Computed values

Within HSE06@PBE, YBi2O4Cl (space group P4/mmm, No. 123) (+0.75% uniaxial strain along [001]) is found to have a calculated band-gap energy of 2.46 eV. In the lab, unstrained YBi2O4Cl (P4/mmm) shows a band gap of 2.5 eV (powder, diffuse reflectance).
Sn2HfGeN4 (space group Cm, No. 8) (+2.25% uniaxial strain along [100]) was studied in HSE06@PBE, where its calculated band-gap energy equals 1.94 eV.
Sb2O3 (space group P-3m1) was studied in GW (G0W0@PBE), where its calculated band-gap energy equals 0.51 eV. In experiments on Sb2O3 (Fd-3m), the optical gap is 4.0 eV (roughly, for indirect transitions, at an unstated temperature, by optical measurements).
ordered Cd0.5Hg0.5Se (space group P-4m2, No. 115) was studied in PBE0, where its calculated band-gap energy equals 1.03 eV.